formula & space group & case & expt. & theory & volume [Å³/atom] \\
\hline
VSn3O8 & Immm, No. 71 & - & - & DFT-PBEsol & 11.6 \\
SrMg2SbBi & P3m1 & - & - & DFT-PBEsol & 30.5 \\
GeBiTe3 & R-3, No. 148 & - & - & PET-OMat-S+D3(BJ) (machine-learned potential) & 32.1 \\
Sc2AlN3 & Immm, No. 71 & pressure: 6 GPa & - & PET-MAD-S 1.6 (machine-learned potential) & 10.1 \\
TiSnPtSe6 & Cm, No. 8 & - & - & r²SCAN+D3(BJ) & 23.2 \\
Ir5Co & P4/mmm, No. 123 & - & - & DFT-PBEsol & 13.5 \\
CoPt2NiSi2 & R3m & -0.75% biaxial strain in the (0001) plane & - & DFT-HSE06 & 13.4 \\
GaAlP2 & C2/m, No. 12 & - & - & r²SCAN-L & 20.6 \\
zinc-blende magnesium telluride & - & uniaxial [110] strain of +1.2% & unstrained MgTe (P63mc): volume = 33.00 Å³/atom (diffraction) & vdW-DF & 35.8 \\
HgZnSeS & Cc, No. 9 & - & - & DFT-PBEsol & 23.6 \\
LiBC4N4 (lithium tetracyanoborate) & P-43m, No. 215 & - & - & r²SCAN+D3(BJ)-ATM & 16.3 \\
Ga5Al2SbAs6 & R3m, No. 160 & - & - & GFN1-xTB (tight binding) & 24.1 \\